PdFe (#221) was studied in PBEsol (remark: not the ground state), where its density of states within about 0.2 eV of the Fermi level equals 1.473 states/eV per atom, its mean Fermi velocity equals 2.773 10⁵ m/s, its spin polarisation near the Fermi level equals -84.28 %, its elastic constant C11 equals 127.0 GPa, its elastic constant C12 equals 209.6 GPa and its elastic constant C44 equals 82.58 GPa.
Within HSE06@PBE, ordered GaSe₀.₅S₀.₅ (#31) (at 2 GPa) is found to have a computed band gap of 2.40 eV.
MnFe₂Ni₃ (#10) was studied in MEAM (force field) (remark: without LO-TO splitting), where its top optical phonon equals 274 cm-1.
FeIrP (#38) (-3% biaxial strain parallel to (001), zero out-of-plane strain) was studied in PBE, where its net moment equals 0.68 μB/atom.
Within r²SCAN, ZrGeSi₂O₈ (#5) is found to have a volume of 16.3 Å³/atom.
Within PBE, zincblende AlP (uniaxial [110] strain of +3.6%) (remark: without LO-TO splitting) is found to have a top optical phonon of 427 cm-1. In the lab, unstrained AlP (sphalerite, F-43m) shows a zone-centre TO phonon of 439 cm⁻¹ (298 K).
Within PBEsol, ordered ZnTe₀.₅S₀.₂₅Se₀.₂₅ (#38) (at 6 GPa) is found to have a hole mass (harmonic mean over directions) of 0.225 m_e.
Within PBE+D3(BJ), VSnS₃Se (#156) is found to have a volume of 20.3 Å³/atom.
Within PET-OMat-S (machine-learned potential), Li₃Bi (#194) is found to have a volume of 21.2 Å³/atom.
Within PBE+D3(BJ), WHfS2Se2 (P3m1) is found to have a volume of 20.5 Å³/atom.
ordered Ta₀.₅Nb₀.₅Si (#166) (at 20 GPa) was studied in PET-MAD-S 1.6 (machine-learned potential), where its volume equals 15.1 Å³/atom.
HfSnO₄ (#166) was studied in PBEsol, where its hole mass (harmonic mean over directions) equals 1.106 m_e.
CuFe2Co2Ni7 (P-4m2) (+3.38% shear strain between [110] and [001]) was studied in PW91, where its net moment equals 1.03 μB/atom.
KBa2Fe3O6 (Fmmm) was studied in PBE+U, where its net moment equals 0.00 μB/atom.
SnNiPF (#123) was studied in LDA+U, where its density of states within about 0.2 eV of the Fermi level equals 0.129 states/eV per atom, its spin polarisation near the Fermi level equals -4.58 % and its largest spin moment on one atom equals 0.943 μB.
Within PBE+D3(BJ), ordered MoSe₁.₅Te₀.₅ (#44) is found to have an energy of formation of -0.56 eV/atom.
Ta5NbN6 (Cm) (at 10 GPa) was studied in PBE, where its volume equals 11.2 Å³/atom.
Within PBEsol, O3-type NaCrO₂ (uniaxial [11̄00] strain of -2%) (remark: not the ground state) is found to have a volume of 10.0 Å³/atom.
Within LDA, tetradymite-type Sb₂SeTe₂ (+3.6% uniaxial deformation along [0001], cell otherwise fixed) is found to have a computed band gap of 0.00 eV. Measurements on unstrained Sb2SeTe2 (R-3m) find a band gap of 0.34 eV (296 K, optical transmission).
Within PBE, Fe₆AlAsN₂ (#121) is found to have a density of states within about 0.2 eV of the Fermi level of 0.623 states/eV per atom, a spin polarisation near the Fermi level of 14.17 % and a largest spin moment on one atom of 1.744 μB.
Within PBEsol, PbZnSe₂ (#166) (at 1 GPa) is found to have a density of states within about 0.2 eV of the Fermi level of 0.061 states/eV per atom.
Within SevenNet-0 (machine-learned potential), a sheet of Mo2S3Te (-1.5% biaxial strain in its plane) is found to have an energy relative to the unstrained cell of 6.135 meV/atom and a mean in-plane stress, positive in tension of -2.218 N/m.
AlGa3O6 (Cm) was studied in PET-MAD-S 1.6+D3(BJ) (machine-learned potential), where its volume equals 10.1 Å³/atom.
BaPb2Sn3O9 (P4/mmm) (+4.5% uniaxial strain along [110]) was studied in SevenNet-l3i5 (machine-learned potential), where its energy relative to the unstrained cell equals 17.48 meV/atom and its uniaxial stress, positive in tension equals 8.660 GPa.
diamond-cubic Ge (Fd-3m) (at 1.5 GPa) was studied in PBE+rVV10L, where its volume equals 23.4 Å³/atom. When Ge (Fd-3m) at ambient pressure is measured, the volume is 22.63 Å³/atom (298 K, diffraction).
TiSiO₄ (#3) was studied in MACE-MPA-0 (machine-learned potential), where its volume equals 16.1 Å³/atom.
RuCoAl₂ (#225) was studied in MACE-MPA-0 (machine-learned potential), where its bulk modulus equals 203 GPa.
Hf₂Ru₅N₇ (#12) was studied in PET-OMAD-S (machine-learned potential), where its energy of formation equals -0.22 eV/atom.
Within PBE, LiCr₂InF₈ (#97) is found to have a computed band gap of 0.38 eV.
Ir2Ag2AlAs (P4mm) was studied in PBEsol, where its volume equals 16.6 Å³/atom.
InAlPSb (P3m1) was studied in PET-OMat-S (machine-learned potential), where its shear modulus (Hill average) equals 20.95 GPa, its Young's modulus (Hill average) equals 54.93 GPa, its elastic constant C11 equals 70.62 GPa, its elastic constant C12 equals 31.68 GPa, its elastic constant C13 equals 33.95 GPa and its elastic constant C33 equals 102.1 GPa.
YScO₃ (#167) was studied in r²SCAN, where its volume equals 12.5 Å³/atom.